{"formula": "AgZn2InSe4", "sg": "I-42m", "case": "carriers: electrons", "xc": "a model fitted to full electron-phonon transport (PBEsol, on bands fitted to HSE06's)", "peak directionally averaged thermoelectric power factor for electrons, predicted by a model fit to full matrix elements [μW/(cm K²)]": 8.3}
{"formula": "LiNi2Al", "sg": "#225", "xc": "DFT-r2SCAN", "formation enthalpy [eV per atom]": -0.37}
{"formula": "Y2Bi12O14(TeO3)4TeSe2", "sg": "#42", "xc": "Meep, on r2SCAN+rVV10 with the gap of HSE06", "WGP extinction ratio at 248 nm [dB]": 53.6, "WGP transmission T (λ = 248 nm) [%]": 40}
{"formula": "Hf(SO4)2", "sg": "P-3m1", "xc": "optB86b-vdW", "mean atomic volume [Å3/atom]": 13.1}
{"formula": "GeO2", "sg": "Pbcn", "xc": "DFT-r2SCAN", "mass per unit volume [g/cm3]": 6.29, "E_coh [eV per atom]": 4.98, "expt.": "GeO2 (phase not stated): density = 4.28 g/cm³, cohesive energy = 5.01 eV per atom (heats of formation)"}
{"formula": "ScTe", "sg": "P63/mmc", "xc": "DFT-r2SCAN", "mass per unit volume [g/cm3]": 5.64, "energy relative to competing phases [meV per atom]": 19, "E_coh [eV per atom]": 4.47, "D(E_F) [per eV per atom]": 0.59, "expt.": "ScTe (hexagonal, P63/mmc): density = 5.65 g/cm³ (298 K)"}
{"formula": "Hg2Zn5Se5", "sg": "#6", "xc": "r2SCAN+rVV10", "formation enthalpy [eV per atom]": -0.65}
{"formula": "Al3BS6", "sg": "#4", "xc": "DFT-r2SCAN", "magnetization M [μB per atom]": 0.00}
{"formula": "BiMgSiBO6", "sg": "P21/c", "xc": "DFT-HSE06", "computed electronic band gap [eV]": 4.81}
{"formula": "FeOsAl4", "sg": "#10", "case": "temperature: 300", "xc": "Boltzmann equation in PET-MAD, on a structure that the potential relaxed and DFT didn't", "mean LTC at 300 K (phonon Boltzmann equation, machine-learned force field) [W/m·K]": 8.85, "largest principal value of the lattice thermal conductivity tensor at 300 K (machine learning interatomic potential, phonon BTE) [W/m·K]": 10.60, "lattice thermal conductivity along the least conductive direction at 300 K (BTE, machine-learned potential) [W/m·K]": 7.40, "lattice thermal conductivity anisotropy ratio κ_max/κ_min at 300 K (BTE, machine-learned potential)": 1.43, "average isotopically pure lattice thermal conductivity at 300 K (BTE, machine-learning potential) [W/m·K]": 8.89, "avg. phonon linewidth/frequency (300 K, BTE, ML potential) [%]": 0.80}
{"formula": "CdMn3SeS3", "sg": "P3m1", "case": "temperature: 300", "xc": "DFT-r2SCAN", "remark": "without scattering by spins", "r2SCAN-BTE phonon thermal conductivity at 300 K, maximised over all directions [W/m·K]": 6.19, "direction-averaged phonon thermal conductivity of the isotopically pure crystal at 300 K from the Boltzmann transport equation with r2SCAN [W/m·K]": 5.02, "a-axis lattice thermal conductivity at 300 K (r2SCAN, phonon BTE) [W/m·K]": 6.19, "phonon thermal conductivity along b at 300 K from r²SCAN Boltzmann transport calculations [W/m·K]": 6.19, "c-axis κ_lat at 300 K from first-principles Boltzmann transport (r²SCAN) [W/m·K]": 2.54}
{"formula": "ullmannite-type BiIrTe", "case": "temperature: 600, bands: hse06, carriers: holes, doping: 19", "xc": "AMSET without the carriers' screening of phonons (r2SCAN's bands fitted to HSE06's, with spin-orbit coupling)", "Seebeck coefficient calculated with AMSET at 600 K and a hole concentration of 10¹⁹ cm⁻³ [μV K⁻¹]": 392}
{"formula": "Y4AsS3", "sg": "#139", "xc": "DFT-r2SCAN", "mass per unit volume [g/cm3]": 4.96, "energy relative to competing phases [meV per atom]": -1, "E_coh [eV per atom]": 5.70, "D(E_F) [per eV per atom]": 0.41}
{"formula": "Ca5Sm2Rh", "sg": "Cmcm", "xc": "DFT-PBEsol", "shear modulus μ [GPa]": 14, "Young's modulus of elasticity [GPa]": 35}
{"formula": "K3LiCuSiAs3", "sg": "#11", "xc": "an independent-particle absorption spectrum (r2SCAN, shifted to HSE06's gap)", "computed blueshift of the optical absorption onset from the electronic band gap [eV]": 0.71, "refractive-index anisotropy at 589 nm": 1.320, "n at 589 nm": 3.24}
{"formula": "Cu3Au", "sg": "#139", "xc": "DFT-r2SCAN", "mean atomic volume [Å3/atom]": 13.0, "expt.": "Cu3Au (Pm-3m): volume = 13.08 Å³/atom (diffraction)"}